{"compound": "rhombohedral Ag1 Al1 Li5 Sn1", "space_group": "No. 160", "method": "GGA-PBEsol", "enthalpy of formation [eV atom⁻¹]": -0.26}
{"compound": "monoclinic Ge5 Si11", "space_group": "No. 6", "method": "GGA-PBE", "average electron effective mass [mₑ]": 0.27}
{"compound": "tetragonal Hf1 O6 Pb1 Sc2", "space_group": "No. 123", "method": "GGA-PBE", "enthalpy of formation [eV atom⁻¹]": -2.46}
{"compound": "tetragonal Ag2 Cs2 Se4 Ti1", "space_group": "No. 132", "system": "on the lattice of Cs2Ag2TiS4", "method": "HSE", "computed smallest valence-to-conduction band gap at the same k-point [eV]": 2.467}
{"compound": "hexagonal Al1 Ga1 In2 O6", "space_group": "No. 187", "method": "GGA-PBEsol", "c33 [GPa]": 298.1, "c44 [GPa]": 101.9, "VRH Poisson's ratio": 0.310, "longitudinal sound velocity v_l (polycrystalline) [km/s]": 6.970, "polycrystalline shear wave velocity [km/s]": 3.655, "Debye characteristic temperature from elastic data [K]": 543.1}
{"compound": "rhombohedral S3 Sb1 Tl3", "space_group": "No. 160", "system": "+2.25% uniaxial strain along [11-20]", "method": "GGA-PBEsol", "computed E_gap [eV]": 1.14, "observed": "unstrained S3 Sb1 Tl3 (R3m): band gap 1.78 eV (optical spectroscopy)"}
{"compound": "Pt1 Se4 Sn1", "system": "two-dimensional crystal", "method": "GGA-PBE", "EA [eV]": 4.66}
{"compound": "rhombohedral Ni1 O1", "space_group": "No. 166", "system": "+2.4% biaxial strain in the (11-20) plane", "method": "MACE-MPA-0 (machine-learned potential)", "volume [Å³ per atom]": 9.9, "observed": "unstrained Ni1 O1 (Fm-3m): volume 9.11 Å³/atom (diffraction)"}
{"compound": "tetragonal In1 Na1 O1", "space_group": "No. 123", "method": "WC", "electronic DOS in a window of about ±0.2 eV centered on the Fermi energy [states/eV per atom]": 0.221}
{"compound": "TiPdSi2", "space_group": "Pmc21", "system": "+3% biaxial strain in the (001) plane", "method": "GGA-PBEsol", "distance from Si to its farthest first-shell neighbor [angstrom]": 2.811, "(001) out-of-plane strain [%]": -3.908}
{"compound": "monoclinic Hf1 O4 Ti1", "space_group": "No. 5", "system": "-2% biaxial strain in the (001) plane", "method": "GGA-PBEsol", "volume [Å³ per atom]": 12.4}
{"compound": "trigonal S3 Se1 Sn2", "space_group": "No. 156", "system": "at 1.5 GPa", "method": "r2SCAN+D3(BJ)", "cell parameter a [angstrom]": 3.597, "c-axis length [angstrom]": 12.05, "density ρ [g cm⁻³]": 5.072, "nearest-neighbor distance averaged over all atoms [angstrom]": 2.629, "mean distance d_avg of the 6 nearest atoms from the Sn site [angstrom]": 2.637}
{"compound": "A15 Nb3Ge", "space_group": "Pm-3n", "method": "GGA-PBEsol", "electronic DOS in a window of about ±0.2 eV centered on the Fermi energy [states/eV per atom]": 1.387}
{"compound": "trigonal C3 Ge2 Si3 Sn2", "space_group": "No. 156", "method": "r²SCAN", "computed E_gap [eV]": 0.00}
{"compound": "15R-SiC", "system": "+1% uniaxial strain along [0001], other dimensions held", "method": "r²SCAN", "computed smallest valence-to-conduction band gap at the same k-point [eV]": 3.689, "observed": "unstrained SiC (3C, F-43m): smallest direct gap 6.0 eV (298 K)"}
{"compound": "trigonal Fe1 Li2 O2", "space_group": "No. 164", "system": "on the lattice of Li2MnO2", "method": "GGA-PBE", "magnetic moment [μB per atom]": 0.80}
{"compound": "Pt1 Se2", "system": "two-dimensional crystal, +2.4% uniaxial strain in its plane, at right angles to a shortest lattice vector", "method": "GFN1-xTB (tight binding)", "remark": "doubtful", "average electron effective mass [mₑ]": 0.45}
{"compound": "tetragonal Hf1 O6 Sr2 Ti1", "space_group": "No. 87", "method": "GGA-PBEsol", "enthalpy of formation [eV atom⁻¹]": -3.39}
{"compound": "Y2ScAlN4", "space_group": "Pmm2", "method": "GGA-PBE", "directional harmonic mean hole mass ⟨1/m_h*⟩⁻¹ [mₑ]": 0.359}
{"compound": "BiVS4", "space_group": "P-6m2", "method": "PBE+D3(BJ)", "magnetic moment [μB per atom]": 0.14}
{"compound": "monoclinic Ge1 O4 Si1", "space_group": "No. 4", "method": "r2SCAN+D3(BJ)", "remark": "doubtful", "directional harmonic mean hole mass ⟨1/m_h*⟩⁻¹ [mₑ]": 2.774}
{"compound": "GePbO2", "space_group": "P4mm", "method": "vdW-DF-cx", "computed E_gap [eV]": 0.89}
{"compound": "rock-salt VC", "space_group": "Fm-3m", "system": "+0.8% biaxial strain in the (001) plane", "method": "GGA-PBEsol", "minimum optical phonon frequency ω_min at the Γ point (imaginary modes negative) [1/cm]": 542.4}
{"compound": "monoclinic S3 Sb2", "space_group": "No. 12", "method": "PBE+D3(BJ)", "enthalpy of formation [eV atom⁻¹]": -0.33, "observed": "S3 Sb2 (Pnma): formation enthalpy -141.8 kJ/mol (298 K)"}
{"compound": "rhombohedral C2 N3 Ti5", "space_group": "No. 166", "method": "MACE-MPA-0 (machine-learned potential)", "volume [Å³ per atom]": 9.8}
{"compound": "tetragonal O6 Sn1 Sr2 Zr1", "space_group": "No. 87", "system": "+2% biaxial strain in the (110) plane", "method": "HSE", "computed E_gap [eV]": 5.65}
{"compound": "rhombohedral Cd1 Mg1 O6 Sn2", "space_group": "No. 146", "method": "MACE-MPA-0 (machine-learned potential)", "minimum optical phonon frequency ω_min at the Γ point (imaginary modes negative) [1/cm]": 115.9}
{"compound": "trigonal In1 N2 Sc1", "space_group": "No. 156", "system": "at 12 GPa", "method": "HSE", "computed E_gap [eV]": 1.59}
{"compound": "hexagonal C2 Hf1 Si1", "space_group": "No. 186", "method": "LAK", "remark": "doubtful: it includes the strain energy of another functional's geometry", "enthalpy of formation [eV atom⁻¹]": -0.15}
{"compound": "tetragonal Fe2 Pd9 Pt1", "space_group": "No. 123", "method": "MACE-MPA-0 (machine-learned potential)", "c44 [GPa]": 99.18, "VRH Poisson's ratio": 0.321, "longitudinal sound velocity v_l (polycrystalline) [km/s]": 4.801, "polycrystalline shear wave velocity [km/s]": 2.466, "Debye characteristic temperature from elastic data [K]": 333.6}
{"compound": "monoclinic La2 Mn3 Si2", "space_group": "No. 14", "method": "GGA-PBE", "magnetic moment [μB per atom]": 0.39}
{"compound": "trigonal Al4 S1 Se3", "space_group": "No. 156", "system": "+3% biaxial strain in the (0001) plane", "method": "PBE+D3(BJ)", "energy difference ΔE with respect to the unstrained lattice [meV atom⁻¹]": 14.58, "mean in-plane stress (negative in compression) [GPa]": 3.185}